DFT results

- tin silicide (SnSi$_{9}$) (R3m): MACE-MPA-0 (machine-learned potential) average volume per atom 21.8 Å³/atom
- gallium sulfide (GaS), two-dimensional (2D) nanosheet: PBEsol E$_{vac}$ − E$_{VBM}$ 6.25 eV
- bismuth aluminum oxide (Bi$_{3}$AlO$_{6}$) (R3): r2SCAN (remark: doubtful: it includes the strain energy of another functional's geometry) enthalpy of formation -1.61 eV atom⁻¹
- Ge3 Si5 Sn2 (R3m), +1.5% biaxial strain in the (0001) plane: PET-OMat-S (machine-learned potential) average volume per atom 24.8 Å³/atom
- aluminum antimonide (AlSb) (Fm$\bar{3}$m), on the lattice of InSb: PBE D(E) averaged from about 0.2 eV below to about 0.2 eV above E$_{F}$ 0.729 states/eV per atom, mean Fermi speed 8.181 10⁵ m/s
- Th-Au compound ThAu (Cmcm), +1.5% biaxial strain in the (001) plane: r2SCAN unit-cell parameter a 3.909 Å, b-axis lattice constant 11.99 Å, unit-cell parameter c 4.503 Å, D$_{calc}$ 13.50 g/cm3, average distance from each atom to its closest neighbor 3.007 Å, minimum first-shell distance around Au 2.910 Å
- Al2 Br1 Cl1 Se2 (Pmm2), +1.2% biaxial strain in the (001) plane: GW (G0W0 from PBE) theoretical E$_{g}$^dir 2.660 eV
- 2H-SiC, -0.75% biaxial strain in the (0001) plane: PBEsol average volume per atom 10.3 Å³/atom [lab value: unstrained SiC (P63mc): volume 10.34 Å³/atom (diffraction)]
- tantalum oxide (Ta$_{2}$O$_{5}$) (Cmmm): r2SCAN (remark: doubtful: it includes the strain energy of another functional's geometry) energy difference ΔE with respect to the I4/mmm phase -162.7 meV atom⁻¹
- niobium molybdenum nitride (NbMoN$_{2}$) (P$\bar{6}$m2), +4.5% shear strain between [0001] and [1-100]: r2SCAN average distance from each atom to its closest neighbor 2.159 Å, minimum first-shell distance around Nb 2.175 Å, longest Nb bond length in the first coordination shell 2.276 Å
- Bi1 Sb1 Te3 (Cm): revPBE+D3(BJ) (remark: doubtful: it includes the strain energy of another functional's geometry) E − E(P21/m ordering) 0.784 meV atom⁻¹
- Sn3S4Se2, sheet, +1.5% uniaxial strain in its plane, at right angles to a shortest lattice vector, other dimensions held: PBEsol average distance from each atom to its closest neighbor 2.604 Å, thickness between the outermost atoms 3.246 Å, minimum first-shell distance around Sn 2.574 Å, longest Sn bond length in the first coordination shell 2.712 Å
- zinc tin hydride (ZnSnH$_{6}$) (R$\bar{3}$m), at 20 GPa: PET-OMat-S (machine-learned potential) average volume per atom 6.9 Å³/atom
- YCd4SbO4 (P4/mmm): HSE06 theoretical E$_{g}$^dir 0.583 eV
- K2AuAs (Cmcm), -1% biaxial strain in the (001) plane: GLLB-SC (remark: doubtful) harmonic mean of the directional hole effective masses 1.970 m_e
- Bi1 S3 Sb1 (R3m): MACE-MPA-0+D3(BJ) (machine-learned potential) average volume per atom 24.8 Å³/atom